Simulation summary

According to r²SCAN, KNa2Au3C6 in C2/m has a polycrystalline shear wave velocity of 2.070 km s⁻¹ and an elastic-constant Debye temperature T_D of 252.8 K.
According to MACE-MPA-0 (machine-learned potential), YbNi2P2 in Fmmm has a VRH shear modulus G of 70.92 GPa, a Hill Young's modulus E_H of 180.1 GPa, a c11 of 251.0 GPa, a c12 of 51.93 GPa, a c13 of 93.77 GPa and a c33 of 191.7 GPa.
At the GGA-PBEsol level, Cd2YAg in Imm2 shows a N(E) within ~0.4 eV of E_F of 0.421 states/eV per atom, a VRH shear modulus G of 26.18 GPa, a Hill Young's modulus E_H of 70.71 GPa, a Poisson's ratio ν_H in the Hill approximation of 0.351, a polycrystalline longitudinal elastic wave velocity v_l of 3.686 km s⁻¹ and a polycrystalline shear wave velocity of 1.768 km s⁻¹.
Measurements on TaRu (P4/mmm) find a volume of 15.79 Å³/atom (diffraction). According to GGA-PBEsol, TaRu in Cmmm has an atomic volume of 15.5 Å^3/atom.
According to GGA-PBEsol, Co incorporated on the Si sublattice (Co_Si) (site 4 of 10) in SnGe2Si5 in P3m1 (1 in every 30 substituted) has a N(E) within ~0.4 eV of E_F of 0.167 states/eV per atom.
At the rVV10 level, a sheet of La2PbI2 in P-3m1 (2 ML) (remark: doubtful: the gap is so narrow that the bands may be inverted) shows an average electron effective mass of 0.23 mₑ.
At the PET-OMAD-S (machine-learned potential) level, a neutral Ca vacancy (V_Ca) (next to 2 Al, 6 Ca and 6 Mg) in Ca6Mg5Al in C2/m (relative to the pure elements, supercell of 24 atoms) shows an E_form of 1.16 eV.
At the GGA-PBEsol level, Pd3Si4 in C2/m (remark: doubtful: two programs disagree under PBEsol) shows a 193 nm refractive index of 1.638.
In the lab, SiO2 (P42/mnm) shows a shear modulus of 220.3 GPa (stishovite), a Young's modulus of 536.16 GPa (stishovite, 298 K, isotropic aggregate average from single-crystal elastic constants), a C11 of 453 GPa (stishovite (rutile structure), 298 K), a C12 of 207 GPa (stishovite, Brillouin scattering), a C13 of 192 GPa (single crystal, Brillouin scattering) and a C33 of 776 GPa (stishovite (rutile structure), 298 K). According to r²SCAN, stishovite (SiO2) in P42/mnm has a VRH shear modulus G of 228.1 GPa, a Hill Young's modulus E_H of 550.3 GPa, a c11 of 457.5 GPa, a c12 of 205.9 GPa, a c13 of 194.1 GPa and a c33 of 768.1 GPa.
According to OFR2, cobalt antimony sulfide in P21/c (remark: doubtful: the average over energy may be far from the value at the Fermi level itself, and can even change the other way) has a N(E) within ~0.4 eV of E_F of 0.222 states/eV per atom.
According to GGA-PBEsol, LaIrAs2 in R-3m has a N(E) within ~0.4 eV of E_F of 0.136 states/eV per atom.
At the r2SCAN-L level, RhPt6Au in P4/mmm shows a N(E) within ~0.4 eV of E_F of 1.479 states/eV per atom.
At the HSE level, a sheet of WReS4 in Pmmn (3 layers) shows a N(E) within ~0.2 eV of E_F of 0.354 states/eV per atom.
According to r2SCAN+SOC, a neutral Cu-on-Pt antisite (next to 4 Cu and 8 Pt) in Pt3Cu2 in P4/m (30-atom cell, Pt-rich) (remark: doubtful: it includes the strain energy of another functional's geometry) has an E_form of 0.09 eV.
At the HSE level, neutral interstitial H (H_i) in Ru2PtNiAl4 in R-3m (32 atoms per supercell) shows a N(E) within ~0.4 eV of E_F of 0.265 states/eV per atom.
At the r2SCAN+D3(BJ)+SOC level, Ba6Ga5N in R-3c shows a N(E) within ~0.4 eV of E_F of 0.448 states/eV per atom.
According to GGA-PBEsol, KCdFCl2 in P21/m (remark: doubtful) has an orientationally averaged effective hole mass (harmonic average) of 1.260 mₑ.
Experiment gives Nb3In (Pm-3n) a volume of 18.64 Å³/atom (diffraction). According to r2SCAN+SOC, Nb3In in P4/mmm has an atomic volume of 18.8 Å^3/atom.
At the r²SCAN level, a (110)-oriented surface of HfTiMnRh in P4mm (10.9 Å thick film) (remark: doubtful) shows a N(E) within ~0.2 eV of E_F of 0.514 states/eV per atom, a spin polarization ratio near the Fermi energy of -28.78 % and a max. atomic spin moment m_s of 3.566 Bohr magnetons.
Measurements on CdSe0.6Te0.4 (hexagonal, P63mc) find a band gap of 1.55 eV (film, optical absorption). According to HISS, a (100)-oriented surface of Cd5Se3Te2 in I-4m2 (6.6 Å thick film) has a calculated E_g (direct) of 2.357 eV.
According to HSE12s, a (110)-oriented surface of HfSnS3Se in Imm2 (10.4 Å thick film) has a calculated band-gap energy of 1.70 eV.
According to r²SCAN, Cs4KAu5 in P4/mmm has an average electron effective mass of 0.29 mₑ.
At the r²SCAN level, Si incorporated on the As sublattice (Si_As) in In2AsSb in P4/nmm (1 in every 8 substituted) shows an a of 5.764 angstrom, a unit-cell edge length c of 6.429 angstrom, an average of the 5 shortest interatomic distances from the doping site of 2.799 angstrom and a volumetric strain based on volume per atom of -0.246 %.
According to HSE, a (11-20)-oriented surface of KSrSb in P63/mmc (11.5 Å thick film) has a valence band maximum below the vacuum level of 2.99 eV.
At the HSE level, a neutral In vacancy in Ag5InSn in C2/c (28-atom cell, from the pure elements) (remark: doubtful: it includes the strain energy of another functional's geometry) shows an E_form of 1.01 eV.
At the HSE level, Y5Bi4Se in I4/m shows a N(E) within ~0.4 eV of E_F of 0.217 states/eV per atom.
According to MACE-MPA-0 (machine-learned potential), Ga incorporated on the Al sublattice (Ga_Al) (next to 4 P) in Al4P3As in P-4m2 (1 in every 16 substituted) has an energy of substitution of 0.44 eV.
According to BLYP, a neutral Co vacancy (V_Co) in NbIrCo2 in P4/mmm (relative to the pure elements, supercell of 32 atoms) (remark: doubtful: it includes the strain energy of another functional's geometry) has an E_form of 1.34 eV.
At the PET-OMat-S (machine-learned potential) level, Hf substituting for W in TaWMo3N5 in P3m1 (1 in 4) shows an energy of substitution of -3.16 eV.
At the optPBE-vdW level, a sheet of silicon monotelluride in Cmc21 (3 ML) shows an energy of cleavage of 0.32 J/m^2.
According to vdW-DF2, a neutral O vacancy (V_O) (site 1 of 7) in Ba2Zr6O13 in C2/m (relative to the pure elements, supercell of 42 atoms) (remark: doubtful: it includes the strain energy of another functional's geometry) has an E_form of 6.49 eV.
According to HSE, Rh incorporated on the Ni sublattice (Rh_Ni) in L12 trinickel silicide (1 in every 24 substituted) has an energy of substitution of -0.01 eV.